Simulation summary

We ran PBE on a (010)-cut slab of ordered Cs₀.₅Rb₀.₅AuSe (thickness ≈ 11 Å, indices referred to the ordered cell) and found that its lattice constant a is 7.278 Å, its lattice constant b is 8.678 Å, its mean distance to the nearest neighbour is 2.816 Å and its height between the outermost atoms is 7.361 Å. We ran PBEsol on an Al_Ge center (next to 5 Si, 2 Ta and 3 W) in orthorhombic TaWGe₂Si₂ (Amm2, orthorhombic) (1/12 substitution) and found that its lattice constant a is 4.645 Å, its lattice constant b is 4.644 Å, its lattice constant c is 8.162 Å, its mean distance from the doped site to its 10 nearest neighbours is 2.697 Å and its change in volume per atom is 0.077 %. When a N_O center (next to 2 Hf) in orthorhombic GeHf₂O₆ (C222, orthorhombic) (4.17% N substitution) is calculated with PBE, the lattice constant a is 6.045 Å, the lattice constant b is 10.11 Å, the lattice constant c is 6.573 Å, the mean distance from the doped site to its 2 nearest neighbours is 2.033 Å and the change in volume per atom is 0.631 %. When monoclinic YAl₃O₆ (C2/m, monoclinic) is calculated with PBE, the lattice constant a is 10.78 Å, the lattice constant b is 3.287 Å and the lattice constant c is 6.934 Å. When S substituting for Se (next to 3 Sn) in ZrSn3Se8 (P-3m1) (1 in 24) is calculated with PBE+D3(BJ), the lattice constant a is 7.618 Å, the lattice constant c is 6.002 Å, the mean distance from the doped site to its 3 nearest neighbours is 2.593 Å and the change in volume per atom is -0.427 %. When tetragonal ordered PdGe₀.₅Si₀.₅ (P4mm, tetragonal) is calculated with PBEsol, the lattice constant a is 3.397 Å and the lattice constant c is 5.084 Å. When P substituting for O (site 1 of 4) in GeSi3O8 (P2/m) (6.25% P) is calculated with PBEsol, the lattice constant a is 4.302 Å, the lattice constant b is 2.732 Å, the lattice constant c is 10.03 Å, the mean distance from the doped site to its 3 nearest neighbours is 2.305 Å and the change in volume per atom is 19.09 %. We ran r²SCAN on a Cu_Mg center (site 2 of 2) in tetragonal ordered Cd₀.₂₅Mg₀.₇₅O (P4̄m2, tetragonal) (1/12 substitution) and found that its lattice constant a is 3.345 Å, its lattice constant c is 9.169 Å, its mean distance from the doped site to its 4 nearest neighbours is 1.984 Å and its change in volume per atom is -0.296 %. We ran LDA on rhombohedral TiNbRu₄Al₂ (R3̄m, rhombohedral) and found that its lattice constant a is 4.271 Å and its lattice constant c is 20.91 Å. We ran PBE on a Si_Ga center in rhombohedral ordered In₀.₅Ga₀.₅AlO₃ (R3, rhombohedral) (1/4 substitution) and found that its lattice constant a is 5.069 Å, its lattice constant c is 13.63 Å, its mean distance from the doped site to its 6 nearest neighbours is 1.838 Å and its change in volume per atom is -0.172 %. We ran PBE on a Mn_Fe center in rhombohedral PdFe (R3̄m, rhombohedral) (6.25% Mn substitution) and found that its lattice constant a is 2.724 Å, its lattice constant c is 13.04 Å, its mean distance from the doped site to its 12 nearest neighbours is 2.738 Å and its change in volume per atom is 0.330 %. When monoclinic TaGeSi (C2, monoclinic) is calculated with PBEsol, the lattice constant a is 4.854 Å, the lattice constant b is 8.418 Å, the lattice constant c is 6.651 Å, the density is 10.33 g/cm³, the mean distance to the nearest neighbour is 2.599 Å and the β of the conventional cell is 90.17 °. When tetragonal Bi₂OSe₂ (P4/nmm, tetragonal) is calculated with PBEsol, the lattice constant a is 4.025 Å, the lattice constant c is 14.59 Å, the density is 8.317 g/cm³, the mean distance to the nearest neighbour is 2.584 Å and the shortest distance between two atoms is 2.360 Å. Experiment gives Fe (Im-3m) a = 2.865 Å (298 K, diffraction) and a density of 7.85 g/cm³ (α, bcc, 293 K). When ferrite (Fe) is calculated with PBE, the lattice constant a is 2.843 Å, the density is 8.075 g/cm³, the mean distance to the nearest neighbour is 2.462 Å and the shortest distance between two atoms is 2.462 Å. When orthorhombic Nb₃TiO₈ (Cmmm, orthorhombic) is calculated with PBE, the lattice constant a is 6.818 Å, the lattice constant b is 6.909 Å, the lattice constant c is 5.947 Å, the density is 5.390 g/cm³, the mean distance to the nearest neighbour is 2.011 Å and the shortest distance between two atoms is 1.964 Å. We ran PBEsol on an Al_Sn center in rock salt SnSe (Fm3̄m, cubic) (1/16 substitution) and found that its lattice constant a is 5.919 Å, its mean distance from the doped site to its 6 nearest neighbours is 2.738 Å and its change in volume per atom is -1.364 %. Experiment gives Zn2SiO4 (I-42d) a = 7.007, c = 6.464 Å (diffraction structure refinement). Experiment gives Zn2SiO4 (willemite, R-3) a density of 3.9 g/cm³. We ran PBEsol on Zn₂SiO₄ phase II and found that its lattice constant a is 7.033 Å, its lattice constant c is 6.437 Å, its density is 4.648 g/cm³, its mean distance to the nearest neighbour is 1.737 Å and its shortest distance between two atoms is 1.648 Å. We ran PBEsol on In substituting for Mg (site 1 of 2) in Mg2SnSiN4 (I-4) (under +3% of biaxial strain in the (001) plane, 25% In) and found that its lattice constant a is 4.852 Å, its lattice constant c is 8.753 Å, its mean distance from the doped site to its 4 nearest neighbours is 2.257 Å and its change in volume per atom is 4.179 %. When InAlP2 (P-4m2) is calculated with PBE, the lattice constant a is 4.045 Å and the lattice constant c is 5.732 Å. We ran rev-vdW-DF2 on monoclinic ordered Sn₀.₂Ge₀.₈S₀.₂Te₀.₈ (Cm, monoclinic) and found that its lattice constant a is 7.261 Å, its lattice constant b is 4.192 Å and its lattice constant c is 17.95 Å. When Al substituting for Ge in beta-Ge3N4 (P63/m) (1 in 12) is calculated with PBE, the lattice constant a is 8.183 Å, the lattice constant c is 3.116 Å, the mean distance from the doped site to its 4 nearest neighbours is 1.866 Å and the change in volume per atom is 0.252 %. We ran PBEsol on CoAg (P-6m2) and found that its lattice constant a is 2.664 Å, its lattice constant c is 4.475 Å, its density is 10.07 g/cm³, its mean distance to the nearest neighbour is 2.664 Å and its shortest distance between two atoms is 2.664 Å. When orthorhombic SrZrGaSb (Amm2, orthorhombic) is calculated with PBE, the lattice constant a is 4.036 Å, the lattice constant b is 4.215 Å, the lattice constant c is 12.99 Å, the density is 5.566 g/cm³, the mean distance to the nearest neighbour is 2.917 Å and the shortest distance between two atoms is 2.867 Å. We ran PBE on SnGe3Si2N8 (Pm) and found that its lattice constant a is 8.042 Å, its lattice constant b is 3.109 Å and its lattice constant c is 8.153 Å.